- TeSbI (No. 156): r2SCAN+D3(BJ) lowest optical phonon at the zone centre (negative if imaginary) 64.41 cm⁻¹
- CdHgZn2S4 (No. 111): HSE06 calculated smallest direct gap 1.994 eV, hole mass (harmonic mean over directions) 0.351 m_e
- Ruddlesden-Popper Ba2SnO4, (001) biaxial strain, ε = -1.6%: rev-vdW-DF2 volume 16.2 Å³/atom; vs observed: unstrained Ba2SnO4 (I4/mmm): volume = 16.17 Å³/atom (diffraction)
- TiNbSn2As2 (No. 99): r²SCAN density of states within about 0.2 eV of the Fermi level 0.295 states/eV per atom
- SrSb2HfO6 (R3): mBEEF (remark: doubtful) volume 18.6 Å³/atom
- Ti2HfN3 (No. 71): MS-B86bl formation energy -1.63 eV/atom
- Rh2CdPb3 (No. 69): PET-MAD-S 1.6 (machine-learned potential) formation energy 0.04 eV/atom
- CsRbK2Cd4As4 (No. 12): HSE06 calculated band gap 0.42 eV
- BaSrTe2O6 (R-3): r²SCAN lowest optical phonon at the zone centre (negative if imaginary) 71.01 cm⁻¹, mean electronic relative permittivity 3.309, long-wavelength refractive index (mean over directions) 1.819, birefringence (extraordinary less ordinary index) -0.164
- VTe2 (No. 164), under +3.6% shear between [1-100] and [0001]: r2SCAN+SOC (remark: doubtful: the cells may be in different spin or electronic states, so their differences needn't come from the stated change) density of states within about 0.2 eV of the Fermi level 0.701 states/eV per atom, largest spin moment on one atom 1.673 μB
- HfSi2GeO8 (No. 35): HSEsol calculated band gap 4.54 eV
- MnCo2Ge (Fm-3m), -4.5% biaxial strain in the (001) plane: r²SCAN (remark: without LO-TO splitting) highest zone-center phonon frequency 302 cm-1
- Ru2Ge3 (No. 116), +3% equibiaxial strain in (001), other strain components zero: PET-OMat-S (machine-learned potential) (remark: without LO-TO splitting) highest zone-center phonon frequency 279 cm-1
- KInO2 (P63/mmc), +2% biaxial strain in the (11-20) plane, other dimensions held: PBEsol lowest optical phonon at the zone centre (negative if imaginary) 46.36 cm⁻¹, mean electronic relative permittivity 4.001, long-wavelength refractive index (mean over directions) 2.000
- Zr3TiP2Te4 (No. 6): r2SCAN+D3(BJ) volume 24.3 Å³/atom
- TiIrRuSn (No. 119): HISS density of states within about 0.2 eV of the Fermi level 0.222 states/eV per atom, mean Fermi velocity 7.811 10⁵ m/s
- Ni2In3 (No. 164), (11-20) biaxial strain, ε = -1%: r²SCAN density of states within about 0.2 eV of the Fermi level 0.314 states/eV per atom, energy relative to the unstrained cell 2.309 meV/atom, mean in-plane stress, positive in tension -2.065 GPa
- KNa4CuO2Se (No. 123), ε_[001] = -1.5%, uniaxial: N12 energy relative to the unstrained cell 0.911 meV/atom, uniaxial stress, positive in tension -1.564 GPa
- MoO3 (No. 173), (10-10) biaxial strain, ε = -2.4%: PBEsol static dielectric constant 21.9; vs observed: unstrained MoO3 (phase not stated): static permittivity = 12 (77 K, at 10 kHz)
- Li2MgGeTe4 (No. 82), (001) biaxial strain, ε = -1%: r²SCAN lowest optical phonon at the zone centre (negative if imaginary) 44.63 cm⁻¹, mean electronic relative permittivity 6.091, long-wavelength refractive index (mean over directions) 2.468
- Sb3Al2P3As2 (Imm2): PBEsol lowest optical phonon at the zone centre (negative if imaginary) -44.89 cm⁻¹
- Bi2O2S (No. 58), ε_[001] = -0.5%, uniaxial: PBEsol (remark: doubtful: this method may have relaxed the cell to another structure than the given one; without LO-TO splitting) highest zone-center phonon frequency 519 cm-1
- GaAl2NP2 (No. 44), under 4.5 GPa: PBEsol+D3(BJ) volume 15.9 Å³/atom
- PtNO2F6 (No. 65): r2SCAN+D3(BJ) (remark: without LO-TO splitting) highest zone-center phonon frequency 2446 cm-1